We ran r2SCAN meta-GGA on ZrAu6Al (space group P4/mmm) and found that its heat of formation is -0.24 eV atom⁻¹. When Ca2PtAu5Al4 (space group Cmmm, #65) is calculated with DFT (PBEsol), the mean atomic volume is 18.8 Å3/atom. When Hf4ZnAlC2 (space group P-6m2, #187) is calculated with DFT-LDA, the calculated bandgap energy is 0.00 eV. We ran LAK on InAl3As3Sb (space group P3m1, #156) and found that its hole effective mass (harmonic mean over directions) is 0.253 m_0. When CsRbLiSb (space group P21/m, #11) is calculated with r2SCAN meta-GGA, the lowest zone-center optical phonon frequency (negative if imaginary) is 36.99 cm⁻¹, the one-third of the trace of the high-frequency dielectric tensor is 5.552 and the mean long-wavelength refractive index is 2.356. When Si2CGe (space group P-4m2, #115) is calculated with DFT (PBEsol), the lowest zone-center optical phonon frequency (negative if imaginary) is 75.57 cm⁻¹. We ran r2SCAN meta-GGA on AgAuAl2O4 (space group P-6m2) (+3% uniaxial strain along [0001]) and found that its mean atomic volume is 11.3 Å3/atom. When CsRbAg2BrCl3 (space group Cm, #8) is calculated with PET-MAD-S 1.6 (machine-learned potential), the K0 is 18 GPa. We ran r2SCAN meta-GGA on Ni4AgIn (space group Cmmm, #65) and found that its K0 is 164 GPa. When CaZnSn (space group P63mc) (at 1.5 GPa) is calculated with DFT-LDA, the lowest zone-center optical phonon frequency (negative if imaginary) is 96.31 cm⁻¹. We ran r2SCAN meta-GGA on MgCu2SiS4 (space group Pmn21) (-3.6% biaxial strain in the (010) plane) and found that its longest S–neighbour distance in the first coordination sphere is 2.429 Å and its (010) out-of-plane strain is 3.766 %. When WAlO4 (space group P21/c) is calculated with r2SCAN meta-GGA, the mean atomic volume is 10.1 Å3/atom. In the lab, WAlO4 (C2/m) shows a volume of 9.78 Å³/atom (diffraction).